- Y2Ni4Ge3Sb (space group P-4m2): r2SCAN meta-GGA rigidity modulus 45.2 GPa, Young's modulus 121 GPa, negative ratio of transverse to axial strain 0.34, crystallographic density Dx 7.51 g/cm^3, hydrostatic bulk modulus 125 GPa, universal elastic anisotropy index 0.10
- grossite calcium dialuminate: r2SCAN meta-GGA rigidity modulus 58.7 GPa, Young's modulus 152 GPa, negative ratio of transverse to axial strain 0.30, crystallographic density Dx 2.91 g/cm^3, hydrostatic bulk modulus 124 GPa, universal elastic anisotropy index 0.76; vs experiment: Poisson's ratio = 0.25 (monoclinic), density = 2.91 g/cm³ (printed as relative density), bulk modulus = 123 GPa (single crystal, high-pressure synchrotron single-crystal X-ray diffraction)
- FeAlGe (space group P42/mmc): r2SCAN meta-GGA rigidity modulus 73.2 GPa, Young's modulus 178 GPa, negative ratio of transverse to axial strain 0.22, crystallographic density Dx 5.70 g/cm^3, hydrostatic bulk modulus 103 GPa, universal elastic anisotropy index 0.84
- Cu2PtSi (space group Immm): r2SCAN meta-GGA rigidity modulus 43.2 GPa, Young's modulus 120 GPa, negative ratio of transverse to axial strain 0.40, crystallographic density Dx 11.5 g/cm^3, hydrostatic bulk modulus 192 GPa, universal elastic anisotropy index 9.0